Crystal  Symmetry  Case  Functional  Remark  Highest optical phonon frequency at Γ [cm-1]  lab value
AlGaIn2P3Sb  #8  -  HSE06  without LO-TO splitting  387  -
CrB-type VB  Cmcm  -2.4% uniaxial strain along [010]  PBEsol  without LO-TO splitting  800  -
CrSbF6  #148  on the lattice of MoSbF6  PBEsol0  doubtful: it relaxed to a cell whose proportions differ from the given one's by over 8%; without LO-TO splitting  593  -
VLi2RbO4  #121  -  PET-MAD-S 1.6 (machine-learned potential)  without LO-TO splitting  822  -
AlAgNi  #63  -  PBEsol  without LO-TO splitting  302  -
Hg2GeSiAs4  #82  -  r2SCAN  without LO-TO splitting  366  -
wurtzite indium monoarsenide  -  -0.8% uniaxial strain along [0001]  PBEsol  without LO-TO splitting  212  InAs (P63mc): highest zone-centre phonon 217.2 cm⁻¹ (nanostructure, 78 K, Raman scattering)
NbCrSr2O6  #12  -  MACE-MPA-0 (machine-learned potential)  not the ground state; without LO-TO splitting  789  -
AuAg2Na3F6  #12  -1.6% biaxial strain in the (001) plane  r2SCAN  without LO-TO splitting  516  -
LiCaBi  P63mc  -  PBEsol  without LO-TO splitting  291  -
BiAuPt6  #225  -  HISS  without LO-TO splitting  174  -
GaNiTa  #187  -  PBEsol  without LO-TO splitting  292  -
NbMnPt2  I4/mmm  -  r2SCAN  not the ground state; without LO-TO splitting  225  -
Ga2ZnPd4Sc  #123  -  MACE-MPA-0 (machine-learned potential)  doubtful: it relaxed to a cell whose proportions differ from the given one's by over 8%; without LO-TO splitting  222  -
LaBi2O4Cl  P4/mmm  -  r2SCAN  without LO-TO splitting  517  -
AuNb  #51  -  PBEsol  without LO-TO splitting  206  -